Calculated properties

GGA-PBEsol run on L12 Co3Ti, (111) in-plane biaxial strain of -1.2% (remark: doubtful: the cells may be in different spin or electronic states, so their differences needn't come from the stated change) finished: energy relative to the unstrained structure = -2.787 meV per atom, average in-plane normal stress (+ tensile, − compressive) = -3.398 GPa
r²SCAN run on ZrKF5 (Immm) finished: longest Zr bond length in the first coordination shell = 2.094 angstrom
r²SCAN run on ordered BaZn0.5Cd0.5 (P4/mmm), cell parameters taken from Ba2ZnIn finished: ab-plane electron-phonon resistivity at 300 K = 29.88 μΩ-cm, c-axis ρe-ph at 300 K = 29.64 μΩ-cm, electron-phonon coupling constant λ = 0.526, average distance an electron travels between collisions at 300 K = 5.470 nm
GGA-PBEsol run on AlB2-type ZrB2 (P6/mmm), +1% biaxial strain in the (10-10) plane finished: mean atomic volume = 10.2 Å³/atom [experiment: unstrained ZrB2 (P6/mmm): volume = 10.18 Å³/atom (diffraction)]
MACE-MPA-0 (machine-learned potential) run on Ti4TaAg3Al2 (P4mm) finished: softest optical mode frequency at q = 0 (negative if unstable) = 48.60 cm⁻¹
r²SCAN run on Hg3BeTeS3 (R3m), -2.4% axial strain in the [1-100] direction finished: energy relative to the unstrained structure = 2.102 meV per atom, uniaxial stress (tension positive) = -1.104 GPa
MACE-MPA-0 (machine-learned potential) run on Pd3Se2 (R32) finished: Voigt–Reuss–Hill shear modulus = 18.87 GPa, isotropic Young's modulus in the Voigt–Reuss–Hill (VRH) scheme = 51.58 GPa, elastic tensor component C11 = 93.10 GPa, elastic tensor component C12 = 56.24 GPa, elastic tensor component C13 = 42.02 GPa, elastic tensor component C33 = 113.8 GPa
r²SCAN run on RbScTe2 (R-3m), +0.5% uniaxial strain along [1-100] finished: lattice parameter a = 4.347 angstrom, c-axis length = 25.30 angstrom, ρ_calc = 4.654 g/cm^3, mean nearest-neighbour distance = 3.134 angstrom, d_min(Te–first shell) = 2.971 angstrom, longest Te bond length in the first coordination shell = 2.978 angstrom
r²SCAN run on As4O7 (P-1) (remark: without LO-TO splitting) finished: highest phonon wavenumber at q = 0 (without LO–TO splitting) = 847 cm⁻¹
GGA-PBEsol run on Au3In2Sb5 (R3m) finished: DOS near EF (about ±0.2 eV) = 0.594 states/eV per atom
r²SCAN run on HfCaSb2 (Cm) finished: lattice parameter a = 7.282 angstrom, lattice constant b = 4.203 angstrom, c-axis length = 7.814 angstrom, ρ_calc = 6.750 g/cm^3, mean nearest-neighbour distance = 2.984 angstrom, mean Hf–neighbor distance (6 nearest neighbors) = 2.928 angstrom
DFT-LDA run on ordered In0.5Al0.5P0.5Sb0.5 (R3m) (remark: doubtful: it includes the strain energy of another functional's geometry) finished: formation energy = -0.15 eV atom⁻¹
HSE run on Zn2Ir (P-62m) finished: formation energy = -0.20 eV atom⁻¹
optB88-vdW run on VPtGa (P63/mmc) (remark: not the ground state; doubtful) finished: mean atomic volume = 14.6 Å³/atom
GGA-PBEsol run on Ga2AuLa3 (P4/mmm), (001) biaxial strain, ε∥ = -2.25%, ε⊥ = 0 (remark: without LO-TO splitting) finished: highest phonon wavenumber at q = 0 (without LO–TO splitting) = 143 cm⁻¹
GGA-PBEsol run on spinel Rh2ZnO4 finished: formation energy = -0.97 eV atom⁻¹